Computed values

[PET-OMat-S (machine-learned potential)] TaRuNiAl (space group P4mm, no. 99): formation energy = -0.46 eV per atom
[MACE-MPA-0 (machine-learned potential)] GaAlN2 (space group P4/mmm): average volume per atom = 9.1 Å3/atom
[PBE+D3] SrHg (space group Pm-3m): average volume per atom = 30.9 Å3/atom; vs lab value: volume = 30.93 Å³/atom (diffraction)
[PET-OMat-S (machine-learned potential)] ordered In0.5Ga0.5Se, atomically thin sheet, in-plane εxx = εyy = +4.8% (remark: without LO-TO splitting): highest-frequency Γ mode without LO–TO splitting = 232 1/cm
[PBEsol] In6N3P2As (space group P3m1): average volume per atom = 20.4 Å3/atom
[PBE0] Mg5Se2Te3 (space group C2/m), +2.25% shear strain between [100] and [010]: calculated min. direct gap = 2.255 eV
[HSE06@PBE] SbGaS3 (space group R3c, no. 161), at 0.5 GPa: calculated min. direct gap = 1.293 eV
[PET-OMat-S (machine-learned potential)] Ta2NbN3 (space group P-6): average volume per atom = 11.6 Å3/atom
[rev-vdW-DF2] AgCuNiSn (space group Pmn2_1, no. 31): density of states within about 0.2 eV of the Fermi energy = 0.425 states/eV per atom
[GLLB-SC] Ca2PI (space group R-3m), +2.4% uniaxial strain along [11-20], other dimensions held (remark: doubtful): electron effective mass m* = 0.50 m0
[PET-OMat-S (machine-learned potential)] CdHfO3 (space group Pnma): average volume per atom = 12.7 Å3/atom
[PET-OMAD-S (machine-learned potential)] Mo3SSe3Te2, atomically thin sheet, in-plane εxx = εyy = +1%: energy relative to the unstrained structure = 2.349 meV atom⁻¹, average in-plane stress (tensile positive) = 1.189 N/m
[PBE] hexagonal cadmium selenide: electron effective mass m* = 0.06 m0; vs lab value: electron mass = 0.13 m_e (mean value)
[LAK] Bh CoPt, lattice parameters set to CoAg values: net magnetization = 1.13 Bohr magnetons per atom; vs lab value: unstrained CoPt (L1_0, P4/mmm): saturation moment per atom = 0.95 μB (sample only partially ordered, neutron diffraction)
[PBE] damiaoite (PtIn2): bulk modulus B0 = 88 GPa
[PBEsol] Heusler Co2MnSi (space group Fm-3m), on the lattice of Co2MnGa: elastic Debye temperature θD = 557.9 K; vs lab value: unstrained Co2MnSi (Fm-3m): Debye temperature = 520 K (calorimetric, low-temperature specific heat)
[MACE-MPA-0 (machine-learned potential)] ScHf2Nb (space group Pmm2, no. 25), +1.5% (001) biaxial strain: average volume per atom = 21.7 Å3/atom
[PBEsol] HfMn6Sn6 (space group P6/mmm): average volume per atom = 16.6 Å3/atom
[LDA] NbW3Se4Te4 (space group Pm, no. 6), [010], [100] shear strain component = +3% (remark: doubtful): density of states within about 0.4 eV of the Fermi energy = 0.311 states/eV per atom
[SevenNet-l3i5 (machine-learned potential)] chromium(III) fluoride (space group R-3c, no. 167): average volume per atom = 12.7 Å3/atom
[GFN1-xTB (tight binding)] NbW3S7Se (space group Pm, no. 6), -2% (001) biaxial strain: average volume per atom = 16.5 Å3/atom
[PBEsol] Rb2CsScF6 (space group I4/m), -1.2% biaxial strain in the (110) plane: energy relative to the unstrained structure = 1.660 meV atom⁻¹, average in-plane stress (tensile positive) = -0.867 GPa
[PBE] cobalt chloride, atomically thin sheet, in-plane εxx = εyy = +1.2% (remark: without LO-TO splitting): highest-frequency Γ mode without LO–TO splitting = 236 1/cm
[rev-vdW-DF2] CrTaTe4 (space group P2/m, no. 10), +1% [010] uniaxial strain: density of states within about 0.2 eV of the Fermi energy = 0.423 states/eV per atom, spin polarization near the Fermi level = -3.61 %, largest local magnetic moment (spin contribution) = 2.680 μB, energy relative to the unstrained structure = 0.458 meV atom⁻¹, uniaxial stress (tension positive) = 0.597 GPa
[PET-OMAD-S+D3(BJ) (machine-learned potential)] ordered GaTe0.5Se0.5 (space group P-6m2, no. 187), P-6m2 ordering, 35% unlike pairs: bulk modulus B0 = 37 GPa
[r2SCAN] WMo2 (space group P-3m1, no. 164), +3.6% biaxial strain in (0001), no Poisson relaxation: mean nearest-neighbour (NN) spacing = 2.737 Å, shortest Mo–neighbor distance in the first coordination shell = 2.737 Å, longest Mo–X distance (X = first-shell neighbor) = 2.827 Å
[r2SCAN+rVV10] Si7C6Ge (space group R3m), at 3 GPa: density of states within about 0.4 eV of the Fermi energy = 0.111 states/eV per atom
[SCAN] Hg2AgF3 (space group P-3m1, no. 164): density of states within about 0.2 eV of the Fermi energy = 0.244 states/eV per atom
[PBEsol] Pt3Pd3GeSi2 (space group Amm2): a-axis length = 3.488 Å, length of lattice vector b = 11.31 Å, unit-cell parameter c = 6.592 Å, density = 13.20 g/cm3, mean nearest-neighbour (NN) spacing = 2.458 Å, shortest Pd–neighbor distance in the first coordination shell = 2.383 Å
[r2SCAN] ordered Hf1.5Ti1.5Al3C5 (space group P3m1, no. 156), at 10 GPa: a-axis length = 3.225 Å, unit-cell parameter c = 26.32 Å, density = 6.734 g/cm3, mean nearest-neighbour (NN) spacing = 2.061 Å, mean distance d_avg of the 6 nearest atoms from the Ti site = 2.250 Å
[PET-MAD-S 1.6 (machine-learned potential)] LiBeN (space group P21/c): average volume per atom = 8.4 Å3/atom; vs lab value: volume = 8.58 Å³/atom (diffraction)
[r2SCAN] rutile vanadium dioxide (remark: doubtful: it includes the strain energy of another functional's geometry): formation energy = -2.64 eV per atom; vs lab value: formation enthalpy = -713 kJ/mol, or -2.46 eV/atom (tetragonal)